Simulation summary

When unstrained PbO2 (Pbcn) is measured, the volume is 13.49 Å³/atom (diffraction). We ran DFT-PBEsol on α-lead(IV) oxide (Pbcn, no. 60) (under uniaxial strain of -1% in the [100] direction) and found that its atomic volume is 13.7 Å3/atom. When SrPb3Se4 (Cmmm, no. 65) is calculated with DFT-PBEsol, the ΔEf is -0.92 eV per atom. When Ag2PbSe2Te (Cmc21) is calculated with DFT-PBEsol, the θD^el is 123.3 K. We ran evGW0@r2SCAN on ordered Mg0.5Cd0.5Te (P-4m2, no. 115) (+2.4% (001) biaxial strain, out-of-plane dimension fixed) and found that its theoretical energy gap is 2.56 eV. When CoNi7 (Cmmm, no. 65) is calculated with DFT-PBEsol (remark: doubtful: it relaxed to a cell whose proportions differ from the given one's by over 8%), the net magnetic moment μ is 0.78 μ_B/atom. When ordered ZnTe0.25Se0.75 (Cm, no. 8) is calculated with DFT (r2SCAN) (remark: doubtful: this method may have relaxed the cell to another structure than the given one), the mh* (harmonic average over directions) is 0.437 mₑ, the arithmetic mean of the Voigt and Reuss shear moduli is 11.08 GPa, the Hill-averaged Young's modulus is 27.56 GPa, the Γ-point frequency of the computational cell's topmost phonon branch is 247.4 cm^-1 and the energy of mixing ΔE_mix (reference states: ZnSe and ZnTe, both in space group I4/m) is 11.04 meV per atom. When Al6P2AsSb3 (P3m1, no. 156) (+1.5% isotropic strain within the (11-20) plane) is calculated with HISS, the atomic volume is 25.4 Å3/atom. When BaLaCuS2Se (Cmcm, no. 63) is calculated with hybrid DFT (HSE06), the lattice parameter along the a axis is 4.188 Å, the lattice parameter b is 13.81 Å, the cell length c is 11.12 Å, the theoretical density is 4.984 g/cm³ and the nearest-neighbor distance averaged over all atoms is 2.618 Å. We ran DFT-PBEsol on TaVNb2W2C6 (Amm2, no. 38) and found that its transverse acoustic velocity vT in polycrystalline form is 4.350 km s⁻¹ and its θD^el is 658.1 K. As measured, Na2ZrO3 (C2/c) has a formation enthalpy of -1686 kJ/mol, or -2.913 eV/atom (powder, 298.15 K, hydrofluoric-acid solution calorimetry). We ran DFT-PBEsol on sodium metazirconate (Na2ZrO3) (Cmmm, no. 65) and found that its ΔEf is -2.54 eV per atom. When RbKO6 (C2/m) is calculated with DFT (r2SCAN) (remark: without LO-TO splitting), the highest-frequency Γ mode without LO–TO splitting is 1360 cm^-1. We ran hybrid DFT (HSE06) on Mo2W3N5 (P-6m2) and found that its theoretical energy gap is 0.00 eV. When MgCdHg2Se4 (I-42m, no. 121) is calculated with DFT-PBEsol, the ΔEf is -0.54 eV per atom. We ran hybrid DFT (HSE06) on CoGe2N2S2 (C2/m, no. 12) (pressure: 2 GPa) and found that its electronic density of states near the Fermi level (within about 0.2 eV) is 0.267 states/eV per atom. We ran MACE-MPA-0 (machine-learned potential) on Mg3Y2Lu (P4/mmm, no. 123) and found that its B0 is 44 GPa. When yttrium niobate (YNbO4) (I41/amd, no. 141) is calculated with DFT-PBEsol, the C13 is 85.16 GPa, the C33 is 269.2 GPa, the C44 is 30.47 GPa, the Poisson's ratio (Voigt–Reuss–Hill average) is 0.358, the vL (polycrystal) is 6.360 km s⁻¹ and the transverse acoustic velocity vT in polycrystalline form is 2.995 km s⁻¹. We ran MACE-MPA-0 (machine-learned potential) on Li2Sr2BrCl5 (P1) and found that its arithmetic mean of the Voigt and Reuss shear moduli is 7.23 GPa, its Hill-averaged Young's modulus is 16.25 GPa, its Poisson's ratio (Voigt–Reuss–Hill average) is 0.124, its vL (polycrystal) is 2.490 km s⁻¹, its transverse acoustic velocity vT in polycrystalline form is 1.631 km s⁻¹ and its θD^el is 176.8 K. We ran PBEsol+DMFT on MoPt2-type VPt2 (Immm) (-0.75% biaxial strain in the (010) plane) and found that its maximum long-time d-shell magnetic moment in the paramagnetic phase is 0.303 μ_B, its maximum instantaneous local moment of a d shell is 1.904 μ_B and its quasiparticle mass enhancement 1/Z is 1.252. In the lab, Ca2V2O7 (P-1) shows a band gap of 2.67 eV (powder, UV-visible absorption edge). When calcium pyrovanadate (Ca2V2O7) (C2/m, no. 12) is calculated with GW (G0W0@PBEsol), the theoretical energy gap is 5.61 eV. When Rh5Pb3 (Cmmm, no. 65) is calculated with DFT (r2SCAN), the atomic volume is 17.2 Å3/atom. We ran hybrid DFT (HSE06) on Ca2AuB (R3m, no. 160) (in the Ca2IrB lattice) (remark: doubtful) and found that its Fermi-surface average of vF is 5.138 10⁵ m/s. When TlAlS2 (I4/mcm, no. 140) is calculated with hybrid DFT (HSE06), the ΔEf is -0.92 eV per atom. When SrPd2Al3 (P6/mmm, no. 191) is calculated with RPA@r2SCAN, the ΔEf is -0.70 eV per atom. We ran DFT (r2SCAN) on MgNb2S6 (C2/m, no. 12) and found that its arithmetic mean of the Voigt and Reuss shear moduli is 11.96 GPa, its Hill-averaged Young's modulus is 31.27 GPa, its Poisson's ratio (Voigt–Reuss–Hill average) is 0.307, its vL (polycrystal) is 3.878 km s⁻¹ and its transverse acoustic velocity vT in polycrystalline form is 2.045 km s⁻¹.